Crystal	Space group	Case	observed	Method	Remark	Result
orthorhombic ordered Hf0.5Ti0.5O2	Pmmn, #59	-	-	GW (G₀W₀@PBE)	-	calculated direct band gap 3.748 eV
tetragonal Fe5B2Si	I4/mcm, #140	+1.5% uniaxial strain along [001]	unstrained Fe5B2Si (I4/mcm): band gap = 0 eV (metallic, no gap)	AM05	-	calculated band gap Eg 0.00 eV
hexagonal SbAgSn2Bi2	P-6m2, #187	-	-	PBEsol	doubtful: it includes the strain energy of another functional's geometry	E_f 0.13 eV atom⁻¹
VSnHfSe6	P3m1	-	-	HSE06	-	maximum atom-resolved spin moment 1.458 μ_B
orthorhombic Li5PS4Cl2	Amm2, #38	-0.5% biaxial strain in the (001) plane	-	PBEsol	-	volume per atom 17.9 Å^3/atom
hexagonal AlBNP	P-6m2, #187	+1% biaxial strain in the (0001) plane	-	PBE+D3	-	volume per atom 15.2 Å^3/atom
tetragonal ordered Na0.8Li0.2H	I4/mmm, #139	-	-	r2SCAN	-	volume per atom 12.8 Å^3/atom
orthorhombic V2GeO4F2	Pnma, #62	-	-	vdW-DF-C09	doubtful: it includes the strain energy of another functional's geometry	E_f -2.37 eV atom⁻¹
trigonal InGaAl2N4	P3m1, #156	-	-	GW (G₀W₀@PBE)	-	calculated band gap Eg 2.15 eV
HfTi4C2N3	Imm2	-1% biaxial strain in the (001) plane	-	PBE	-	distance from titanium to the furthest atom in its first coordination sphere 2.244 Å; lattice strain perpendicular to the (001) planes 0.560 %
monoclinic ordered SnS0.75Se1.25	Cm, #8	+2% biaxial strain in the (100) plane, other dimensions held	-	PBE+D3(BJ)	-	calculated band gap Eg 0.59 eV
cubic CsW2S6	Fd-3m, #227	-	-	PET-MAD-S 1.6 (machine-learned potential)	-	lowest ω_opt(Γ) (< 0 if imaginary) -138.9 1/cm
rhombohedral Bi2MnFeO6	R3, #146	-	-	RPBE	doubtful: it includes the strain energy of another functional's geometry	E_f -0.95 eV atom⁻¹
zinc blende boron phosphide	-	-	density = 2.97 g/cm³ (cubic, theoretical density), a = 4.54 Å (300 K)	PBEsol	-	density 3.004 g/cm3; average nearest-neighbor distance ⟨dNN⟩ 1.957 Å; a 4.521 Å; average distance from the P site to its 4 nearest neighbors 1.957 Å
Ti3SeS2	P-6m2	-1% uniaxial strain along [0001]	-	PBE	-	volume per atom 15.6 Å^3/atom
ZrS2	-	sheet	-	WC	-	ionization potential 6.31 eV
monoclinic FeCoNi2B4	Pm, #6	-	-	SevenNet-l3i5 (machine-learned potential)	-	B0 263 GPa
As2Te3	-	sheet	-	PBEsol	-	hole conductivity effective mass (directional harmonic mean) 0.313 m0
hexagonal WSeTe	P63mc, #186	-	-	LDA	-	calculated band gap Eg 0.70 eV
trigonal Nb5Mn5Si6	P31m, #157	-	-	WC	-	net magnetization 0.55 μ_B/atom
Ta2W2MoS10	-	free-standing 2D crystal	-	optB88-vdW	doubtful: it includes the strain energy of another functional's geometry	E_f -1.06 eV atom⁻¹
tetragonal Sr2MnSi2O8	P4bm, #100	-	-	PBE+U	-	maximum atom-resolved spin moment 2.900 μ_B
W2Mo2Se3Te5	P3m1	-2% uniaxial strain along [0001]	-	LDA	-	calculated band gap Eg 0.36 eV
tetragonal Hf2TaTiO8	P-4m2, #115	-	-	r2SCAN	-	net magnetization 0.05 μ_B/atom